DFT results

Within DFT-r2SCAN, Y4CaCdSe8 (yttrium calcium cadmium selenide) [F-43m] (remark: doubtful: it includes the strain energy of another functional's geometry) is found to have an E_f of -2.0 eV per atom.

Within optB88-vdW, a 2D sheet of FePTe3 [C2/m] (1 monolayer) (remark: doubtful: the average over energy may be far from the value at the Fermi level itself, and can even change the other way) is found to have a density of states within about 0.2 eV of the Fermi energy of 0.559 states/eV per atom.

Within DFT-PBEsol, rock-salt sodium hydride(001) surface (film 16.8 angstroms in thickness) is found to have an electron affinity of 0.9 eV.

Within PET-MAD-S 1.6+D3(BJ) (machine-learned potential), In2SSe [Cm] is found to have a highest phonon frequency at q = 0 for the cell used in the calculation of 296.8 cm⁻¹.

SrCaCd4Sb4 (strontium calcium cadmium antimonide) [P-3m1] was studied in PET-MAD-S 1.6 (machine-learned potential), where its volume equals 30 Å^3/atom.

InGaAlP3 (indium gallium aluminum phosphide) [P3m1] was studied in DFT (LDA) (remark: doubtful: it includes the strain energy of another functional's geometry), where its E_f equals -0.4 eV per atom.

A (10-10) film of CrTe (about 10 Å thick, with Se for the outermost Te) was studied in DFT-PBE, where its vacuum work function equals 4.5 eV.

Within DFT-PBEsol, the (010) surface of AuCu4Al5 [Cm] (8.2 Å film) (remark: doubtful) is found to have a density of states within about 0.2 eV of the Fermi energy of 0.364 states/eV per atom.

Within MACE-MPA-0 (machine-learned potential), the (110) surface of Hf2Ta3C5 [I4/mmm] (6.8 Å film) is found to have a surface energy σ of 2.0 J/m².

GeSiW(010) surface [Pmmn] (film 8.1 angstroms in thickness) was studied in revPBE, where its vacuum work function equals 4.3 eV.

Within r2SCAN+D3(BJ)-ATM, a neutral vacant indium site in wurtzite indium nitride [P6_3mc] (36-atom supercell) is found to have a total spin magnetic moment of the cell of 3.053 Bohr magnetons and a largest atomic spin magnetic moment of 0.637 Bohr magnetons.

GaInPSb [Cm] was studied in HSE03 (remark: doubtful: the step to a band edge, which was taken from another method's bands, may not hold here), where its calculated bandgap energy equals 0.0 eV.

Within DFT-PBEsol, the (100) face of Y-Ru compound Y3Ru [Pnma] (film 7.2 angstroms in thickness) is found to have a mean nearest-neighbor separation of 2.789 Å, an extent of the slab's atomic coordinates along the surface normal of 5.589 Å and a shortest interatomic distance of 2.710 Å.

Within DFT (LDA), substitutional bismuth on the tin site (site 1 of 2) in Zr-Ag-Sn compound ZrAg5Sn2 [Pmm2] (site fraction 1/8) is found to have a density of states within about 0.4 eV of the Fermi energy of 0.436 states/eV per atom.

Substitutional lead on the indium site in InBi (indium bismuthide) [P4/nmm] (site fraction 1/16) was studied in DFT-PBE, where its density of states within about 0.4 eV of the Fermi energy equals 0.398 states/eV per atom.

BiF12K2Sb [Cmmm] was studied in SevenNet-0 (machine-learned potential), where its volume equals 18 Å^3/atom.

Hf substituting for Ti (site 3 of 3) in Ti3VAl2C2 [P3m1] (1 in 12) was studied in DFT-r2SCAN, where its density of states within about 0.4 eV of the Fermi energy equals 0.415 states/eV per atom.

Within DFT-r2SCAN, body-centered cubic potassium(111) surface (film 12.2 angstroms in thickness) (remark: doubtful: the k-mesh, or the interpolation on it, may be too coarse) is found to have a vacuum work function of 2.2 eV. Experiment gives K (Im-3m) a work function of 2.3 eV.

Within DFT (LDA), MgZn2HgSe4 (magnesium zinc mercury selenide) [Pmm2] is found to have an E_f of -0.6 eV per atom.

Within DFT-r2SCAN, D022 titanium trialuminide(100) surface (film 3.8 angstroms in thickness) is found to have a density of states within about 0.2 eV of the Fermi energy of 0.988 states/eV per atom.

Within DFT-PBE, Hf substituting for Ta in TiTaGe2Si2 [C2] (1 in 6) (remark: doubtful: it includes the strain energy of another functional's geometry) is found to have an energy of substitution of -0.4 eV.

Within DFT (LDA), the (11-20) surface of ScGa3C3 [P-6m2] (8.6 Å film) (remark: doubtful: it includes the strain energy of another functional's geometry) is found to have a surface energy σ of 0.1 J/m².

A neutral Bi vacancy in BiCuSeO [P4/nmm] (32-atom cell, from the pure elements) was studied in PBE+D4 (remark: doubtful: it includes the strain energy of another functional's geometry), where its formation energy equals 2.2 eV.

Within DFT-PBEsol, substitutional aluminum on the gallium site in AsGaInSb [Pmm2] (site fraction 1/8) is found to have a length of lattice vector a of 4.283 Å, a cell length b of 4.325 Å, a unit cell dimension c of 6.134 Å, a mean distance between the dopant and its 4 nearest neighbours of 2.586 Å and a ΔV_atom/V_atom of 0.221 %.